Computed values

* Ge6Ni6V (space group P6/mmm, hexagonal): PET-OMat-S (machine-learned potential) Voigt–Reuss–Hill shear modulus 55.54 GPa, aggregate Young's modulus Y (VRH) 147.7 GPa, c11 189.3 GPa, c12 110.3 GPa, c13 105.5 GPa, c33 309.2 GPa
* IrCo6Pt (space group P-6m2), neutral Pt-on-Co antisite (site 1 of 2), 24-atom cell: r²SCAN average outward relaxation of the first-neighbor shell around the defect 0.040 Å, maximum atomic displacement in the host lattice 0.078 Å
* Mg2Pd3As2 (space group C2/m): LAK N(E) within ~0.4 eV of EF 0.355 states/eV per atom
* L21 Fe2SiTi: r2SCAN+SOC theoretical Eg (direct) 0.799 eV; vs expt.: Fe2SiTi (full Heusler L2_1, Fm-3m): band gap = 0.4 eV (film, 300 K, optical absorption)
* GeSe3Sn (space group P21/c, monoclinic), 2D sheet, 2-layer-thick film: LDA theoretical electronic band gap 1.0 eV
* Cd2MgS4Zn(11-20) surface (space group R3m, rhombohedral), thickness t = 4.0 Å: GAM conduction band minimum below the vacuum level 3.7 eV
* B3CoFeNi (space group Pm, monoclinic), neutral cobalt antisite on the iron site (CoFe) (site 1 of 2), 48-atom cell, μi = μi(pure element): GGA-PBEsol formation enthalpy 0.1 eV
* HfInNiPt(110) surface (space group F-43m, cubic), thickness t = 9.0 Å: HSE06 theoretical electronic band gap 0.0 eV
* MnAu2Al (space group P4/mmm): HSE12s (remark: not the ground state) N(E) within ~0.4 eV of EF 0.271 states/eV per atom, spin polarization around the Fermi energy -20.04 %, maximum spin magnetic moment on a single atom 4.566 μ_B
* Au3Ni4(100) surface (space group I4/mmm, tetragonal), thickness t = 4.1 Å: HSE06 (remark: doubtful: the cells may be in different spin or electronic states, so their differences needn't come from the stated change) N(E) within ~0.2 eV of EF 0.288 states/eV per atom, spin polarization around the Fermi energy -5.84 %, maximum spin magnetic moment on a single atom 1.130 μ_B
* Mo2S5SeTi (space group Cm, monoclinic), 2D sheet, 2-layer-thick film: HSE06+D3(BJ) theoretical Eg (direct) 0.551 eV
* W2P3 (space group C2/m), (001) surface, 7.6 Å film: r²SCAN average nearest-neighbour interatomic distance 2.395 Å, film thickness measured between the outermost atomic centers 5.886 Å, smallest interatomic separation 2.363 Å
* IrNi3Sc2 (space group R-3m, rhombohedral), neutral iridium monovacancy (VIr), supercell size: 24 atoms: r²SCAN average outward relaxation of the first-neighbor shell around the defect -0.027 Å, maximum atomic displacement in the host lattice 0.033 Å
* Zr4NiZn3 (space group P4/mmm), Hg substituting for Zn (site 2 of 2), 1 in 12: HSE06 (remark: doubtful: the cells may differ in a second way, such as a distortion that only some of them made, so their differences needn't come from the stated change) substitution energy E_sub 0.1 eV
* GaAlAsSb (space group Pmm2): HISS theoretical electronic band gap 1.5 eV
* NpOS (space group P4/nmm, tetragonal), neutral neptunium monovacancy (VNp), 24-atom cell, μi = μi(pure element): BEEF-vdW formation enthalpy 7.6 eV
* CuSnSb (space group P3m1), (11-20) surface, 6.1 Å film: r²SCAN surface energy 0.5 J m⁻²
* S5Se3VW3 (space group Pm, monoclinic), neutral tungsten antisite on the selenium site (W_Se) (site 3 of 3), supercell size: 24 atoms: rVV10 N(E) within ~0.4 eV of EF 0.105 states/eV per atom
* Au (gold) (space group R-3m, rhombohedral), (0001) facet, thickness t = 21.4 Å: PET-MAD-S 1.6 (machine-learned potential) surface energy 0.8 J m⁻²; vs expt.: Au (Fm-3m): mean surface energy = 1.35 J/m² (solid-vapor interface)
* Al4IrPt3Y2 (space group P-4m2, tetragonal), neutral platinum antisite on the iridium site (PtIr), 40-atom cell, μi = μi(pure element): r²SCAN formation enthalpy -0.4 eV
* BaS8Ti4 (space group R-3m, rhombohedral), neutral interstitial oxygen (O_i), supercell size: 26 atoms: HSE03 N(E) within ~0.4 eV of EF 0.384 states/eV per atom
* NiRu4V3(100) surface (space group I4/mmm, tetragonal), thickness t = 4.2 Å: r²SCAN average nearest-neighbour interatomic distance 2.400 Å, film thickness measured between the outermost atomic centers 2.365 Å, smallest interatomic separation 2.366 Å
* Au3Mg8Sn2(010) surface (space group Cmmm, orthorhombic), thickness t = 13.7 Å: r²SCAN N(E) within ~0.2 eV of EF 0.476 states/eV per atom
* BaPtSi3(100) surface (space group I4mm, tetragonal), thickness t = 11.0 Å: r²SCAN N(E) within ~0.2 eV of EF 0.410 states/eV per atom
* AsB5P2Sb2 (space group C2, monoclinic): r²SCAN (remark: doubtful) electron effective mass 0.29 m_0
* NiAl3 (nickel trialuminide) (space group Pmmm, orthorhombic), substitutional gallium on the aluminum site (GaAl) (next to 10 Al and 2 Ni), 1 of 24 replaced: optB88-vdW (remark: doubtful: it includes the strain energy of another functional's geometry) substitution energy E_sub 0.2 eV
* BaF10La2Sr (space group I4/mmm, tetragonal): EV93 (remark: doubtful) harmonic mean of the directional hole effective masses 3.496 m_0
* AgPd2Sb(110) surface (space group Fm-3m, cubic), thickness t = 4.6 Å: HSE06 N(E) within ~0.2 eV of EF 0.372 states/eV per atom
* clinopyroxene MgGeO3 (space group C2/c), S substituting for O (site 2 of 3), 1 in 24: HSE06 substitution energy E_sub 3.6 eV
* K2SiAs2 (space group Ibam): HSE06 theoretical max. energy gap near EF 1.737 eV, theoretical HOMO-LUMO gap 1.737 eV
* Zr3N (space group R-3c), neutral B interstitial, 32-atom cell: r²SCAN N(E) within ~0.4 eV of EF 0.697 states/eV per atom
* wurtz-kesterite Ag2S4SiZn, substitutional arsenic on the sulfur site (AsS) (site 2 of 4), 1 of 16 replaced: LDA (remark: doubtful: it includes the strain energy of another functional's geometry) substitution energy E_sub 2.1 eV